Computed values

VLaN2 [P4/mmm] / PET-OMat-S (machine-learned potential) / shear modulus (Hill average): 107.6 GPa / Young's modulus (Hill average): 267.3 GPa / elastic constant C11: 398.3 GPa / elastic constant C12: 138.2 GPa / elastic constant C13: 90.66 GPa / elastic constant C33: 212.4 GPa
Ti6NbMoCu4 [Pmmm], 1 + 1 superlattice / PET-OMat-S (machine-learned potential) / shear modulus (Hill average): 36.44 GPa / Young's modulus (Hill average): 99.71 GPa / Poisson's ratio (Hill average): 0.368 / longitudinal speed of sound in a polycrystal: 5.144 km/s / transverse speed of sound in a polycrystal: 2.351 km/s / elastic Debye temperature: 317.6 K
Bi2EuSrBa [P2/m], (1,1) superlattice / PET-OMat-S (machine-learned potential) / shear modulus (Hill average): 10.88 GPa / Young's modulus (Hill average): 28.58 GPa / Poisson's ratio (Hill average): 0.313 / longitudinal speed of sound in a polycrystal: 2.546 km/s / transverse speed of sound in a polycrystal: 1.329 km/s / elastic Debye temperature: 126.5 K
FeMoV3Ti3 [R-3], (2,2) superlattice / MACE-MPA-0 (machine-learned potential) (remark: doubtful: it relaxed to a cell whose proportions differ from the given one's by over 8%) / shear modulus (Hill average): 25.46 GPa / Young's modulus (Hill average): 71.23 GPa / Poisson's ratio (Hill average): 0.399 / longitudinal speed of sound in a polycrystal: 4.821 km/s / transverse speed of sound in a polycrystal: 1.978 km/s / elastic Debye temperature: 274.6 K
CoCr3Ta2 [R-3m] / MACE-MPA-0 (machine-learned potential) / shear modulus (Hill average): 79.45 GPa / Young's modulus (Hill average): 211.0 GPa / elastic constant C11: 301.2 GPa / elastic constant C12: 148.9 GPa / elastic constant C13: 147.7 GPa / elastic constant C33: 349.0 GPa
zincblende ZnSe [F-43m] / BLYP / shear modulus (Hill average): 23.92 GPa / Young's modulus (Hill average): 61.09 GPa / elastic constant C44: 32.25 GPa / transverse speed of sound in a polycrystal: 2.249 km/s / elastic Debye temperature: 253.9 K [lab value: shear modulus = 29 GPa (polycrystal, 298 K), Young's modulus = 70.3 GPa (polycrystal, CVD material), C44 = 44.05 GPa (cubic, single crystal, 298 K, constant E), transverse speed of sound = 2.46 km/s, Debye temperature = 276 K (calorimetric, T→0 limit from published cryogenic heat capacities)]
Hf2Ni8AgHg [P-4m2], 1 + 1 superlattice / PET-OMat-S (machine-learned potential) / shear modulus (Hill average): 81.81 GPa / Young's modulus (Hill average): 212.3 GPa / Poisson's ratio (Hill average): 0.297 / longitudinal speed of sound in a polycrystal: 4.906 km/s / transverse speed of sound in a polycrystal: 2.634 km/s / elastic Debye temperature: 369.4 K
Ba3SrCa4Sn2Si2 [P1], 2 + 2 superlattice / PET-OMat-S (machine-learned potential) / shear modulus (Hill average): 18.60 GPa / Young's modulus (Hill average): 45.89 GPa / Poisson's ratio (Hill average): 0.234 / longitudinal speed of sound in a polycrystal: 3.769 km/s / transverse speed of sound in a polycrystal: 2.223 km/s / elastic Debye temperature: 224.1 K
Pt2Cu3Au3 [P2/c], 2 + 2 superlattice / EAM (force field) / shear modulus (Hill average): 40.53 GPa / Young's modulus (Hill average): 112.6 GPa / Poisson's ratio (Hill average): 0.389 / longitudinal speed of sound in a polycrystal: 3.647 km/s / transverse speed of sound in a polycrystal: 1.554 km/s / elastic Debye temperature: 214.5 K
Cu2NiCo [Imm2] / PET-OMat-S (machine-learned potential) / shear modulus (Hill average): 66.88 GPa / Young's modulus (Hill average): 177.5 GPa / Poisson's ratio (Hill average): 0.327 / longitudinal speed of sound in a polycrystal: 5.371 km/s / transverse speed of sound in a polycrystal: 2.725 km/s / elastic Debye temperature: 405.5 K
CrNb5 [Cmmm] / MACE-MPA-0 (machine-learned potential) / shear modulus (Hill average): 29.22 GPa / Young's modulus (Hill average): 83.30 GPa / highest zone-centre vibration of the computed cell: 226.2 cm⁻¹ / Poisson's ratio (Hill average): 0.425 / longitudinal speed of sound in a polycrystal: 5.186 km/s / transverse speed of sound in a polycrystal: 1.869 km/s
Al2PtCuCo [Pmm2], (1,1) superlattice / EAM (force field) (remark: doubtful: it relaxed to a cell whose proportions differ from the given one's by over 8%) / shear modulus (Hill average): 42.26 GPa / Young's modulus (Hill average): 113.3 GPa / Poisson's ratio (Hill average): 0.341 / longitudinal speed of sound in a polycrystal: 4.422 km/s / transverse speed of sound in a polycrystal: 2.174 km/s / elastic Debye temperature: 303.0 K
YSiGe [P2/c], (2,2) superlattice / PET-OMat-S (machine-learned potential) / shear modulus (Hill average): 23.76 GPa / Young's modulus (Hill average): 64.46 GPa / Poisson's ratio (Hill average): 0.356 / longitudinal speed of sound in a polycrystal: 4.577 km/s / transverse speed of sound in a polycrystal: 2.162 km/s / elastic Debye temperature: 264.0 K
Pd5Fe [Cmmm] / EAM (force field) / shear modulus (Hill average): 55.19 GPa / Young's modulus (Hill average): 151.5 GPa / highest zone-centre vibration of the computed cell: 224.1 cm⁻¹ / Poisson's ratio (Hill average): 0.372 / longitudinal speed of sound in a polycrystal: 4.874 km/s / transverse speed of sound in a polycrystal: 2.198 km/s
SrBaOTe [Pma2], (2,2) superlattice / MACE-MPA-0+D3(BJ) (machine-learned potential) / shear modulus (Hill average): 13.14 GPa / Young's modulus (Hill average): 35.26 GPa / Poisson's ratio (Hill average): 0.342 / longitudinal speed of sound in a polycrystal: 3.240 km/s / transverse speed of sound in a polycrystal: 1.588 km/s / elastic Debye temperature: 172.1 K
Co2Ta2TiZr [Cmme], (2,2) superlattice / MACE-MPA-0 (machine-learned potential) / shear modulus (Hill average): 47.51 GPa / Young's modulus (Hill average): 130.7 GPa / Poisson's ratio (Hill average): 0.376 / longitudinal speed of sound in a polycrystal: 4.710 km/s / transverse speed of sound in a polycrystal: 2.103 km/s / elastic Debye temperature: 280.6 K
PdCu4Au2 [P-4m2] / PET-MAD-S 1.6 (machine-learned potential) / shear modulus (Hill average): 38.63 GPa / Young's modulus (Hill average): 105.3 GPa / elastic constant C11: 163.9 GPa / elastic constant C12: 115.0 GPa / elastic constant C13: 113.3 GPa / elastic constant C33: 145.5 GPa
GaInPd2ScLa [P2/c], (2,2) superlattice / PET-OMAD-S (machine-learned potential) / shear modulus (Hill average): 17.67 GPa / Young's modulus (Hill average): 49.51 GPa / Poisson's ratio (Hill average): 0.401 / longitudinal speed of sound in a polycrystal: 3.696 km/s / transverse speed of sound in a polycrystal: 1.504 km/s / elastic Debye temperature: 185.0 K
Pt2TiSc3 [P4/mmm] / MACE-MPA-0 (machine-learned potential) / shear modulus (Hill average): 36.84 GPa / Young's modulus (Hill average): 99.27 GPa / elastic constant C11: 143.2 GPa / elastic constant C12: 95.18 GPa / elastic constant C13: 91.83 GPa / elastic constant C33: 133.0 GPa
Ni2Co3Fe3 [P2/m], (1,1) superlattice / EAM (force field) / shear modulus (Hill average): 51.26 GPa / Young's modulus (Hill average): 138.1 GPa / Poisson's ratio (Hill average): 0.347 / longitudinal speed of sound in a polycrystal: 5.072 km/s / transverse speed of sound in a polycrystal: 2.454 km/s / elastic Debye temperature: 366.4 K
Al2In2PNSb2 [Pmm2], (1,1) superlattice / PET-OMat-S (machine-learned potential) / shear modulus (Hill average): 21.79 GPa / Young's modulus (Hill average): 58.34 GPa / highest zone-centre vibration of the computed cell: 383.6 cm⁻¹ / Poisson's ratio (Hill average): 0.339 / longitudinal speed of sound in a polycrystal: 4.287 km/s / transverse speed of sound in a polycrystal: 2.118 km/s
Co2Mn2SiGe [P-6m2], (1,1) superlattice / MACE-MPA-0 (machine-learned potential) / shear modulus (Hill average): 70.76 GPa / Young's modulus (Hill average): 182.5 GPa / highest zone-centre vibration of the computed cell: 356.3 cm⁻¹ / Poisson's ratio (Hill average): 0.290 / longitudinal speed of sound in a polycrystal: 5.608 km/s / transverse speed of sound in a polycrystal: 3.051 km/s
Cu2NaKTeSe [P3m1], (1,1) superlattice / PET-OMAD-S (machine-learned potential) / shear modulus (Hill average): 21.30 GPa / Young's modulus (Hill average): 53.36 GPa / highest zone-centre vibration of the computed cell: 235.2 cm⁻¹ / Poisson's ratio (Hill average): 0.253 / longitudinal speed of sound in a polycrystal: 3.725 km/s / transverse speed of sound in a polycrystal: 2.143 km/s
CdAgRbSe2 [I-4m2] / MACE-MPA-0+D3(BJ) (machine-learned potential) / shear modulus (Hill average): 12.68 GPa / Young's modulus (Hill average): 32.77 GPa / elastic constant C11: 53.70 GPa / elastic constant C12: 14.88 GPa / elastic constant C13: 15.47 GPa / elastic constant C33: 39.29 GPa
NiCoIr2 [I-4m2] / PET-OMat-S (machine-learned potential) / shear modulus (Hill average): 127.0 GPa / Young's modulus (Hill average): 323.6 GPa / elastic constant C11: 342.8 GPa / elastic constant C12: 191.2 GPa / elastic constant C13: 174.9 GPa / elastic constant C33: 384.8 GPa
PbMgLa2 [Fm-3m] / DFT-PBEsol / shear modulus (Hill average): 18.18 GPa / Young's modulus (Hill average): 48.39 GPa / elastic constant C11: 55.39 GPa / elastic constant C12: 43.74 GPa / elastic constant C44: 37.09 GPa / highest zone-centre vibration of the computed cell: 189.6 cm⁻¹
MnZnMo2O8 [P2], 1 + 1 superlattice / SevenNet-0 (machine-learned potential) / shear modulus (Hill average): 26.30 GPa / Young's modulus (Hill average): 73.35 GPa / highest zone-centre vibration of the computed cell: 802.0 cm⁻¹ / Poisson's ratio (Hill average): 0.395 / longitudinal speed of sound in a polycrystal: 5.395 km/s / transverse speed of sound in a polycrystal: 2.251 km/s
Au3RbKCsAs2 [R3m], (1,1) superlattice / PET-OMAD-S+D3(BJ) (machine-learned potential) / shear modulus (Hill average): 12.83 GPa / Young's modulus (Hill average): 33.90 GPa / highest zone-centre vibration of the computed cell: 237.2 cm⁻¹ / Poisson's ratio (Hill average): 0.321 / longitudinal speed of sound in a polycrystal: 2.493 km/s / transverse speed of sound in a polycrystal: 1.280 km/s
SrNa2SeS [P-3m1], (2,2) superlattice / PET-OMat-S (machine-learned potential) / shear modulus (Hill average): 20.16 GPa / Young's modulus (Hill average): 50.27 GPa / elastic constant C11: 59.36 GPa / elastic constant C12: 21.46 GPa / elastic constant C13: 21.14 GPa / elastic constant C33: 52.12 GPa
Zr8Rh2CuAg [Pmmm], 1 + 1 superlattice / PET-OMAD-S (machine-learned potential) / shear modulus (Hill average): 44.03 GPa / Young's modulus (Hill average): 117.9 GPa / Poisson's ratio (Hill average): 0.339 / longitudinal speed of sound in a polycrystal: 4.751 km/s / transverse speed of sound in a polycrystal: 2.344 km/s / elastic Debye temperature: 293.0 K
Ni8IrCoNb2 [Pmn21], (2,2) superlattice / PET-OMat-S (machine-learned potential) / shear modulus (Hill average): 108.9 GPa / Young's modulus (Hill average): 280.6 GPa / Poisson's ratio (Hill average): 0.288 / longitudinal speed of sound in a polycrystal: 5.958 km/s / transverse speed of sound in a polycrystal: 3.249 km/s / elastic Debye temperature: 469.2 K
YNiPtB2C [Cmmm], 2 + 2 superlattice / MACE-MPA-0 (machine-learned potential) / shear modulus (Hill average): 73.89 GPa / Young's modulus (Hill average): 194.9 GPa / Poisson's ratio (Hill average): 0.319 / longitudinal speed of sound in a polycrystal: 5.650 km/s / transverse speed of sound in a polycrystal: 2.912 km/s / elastic Debye temperature: 424.6 K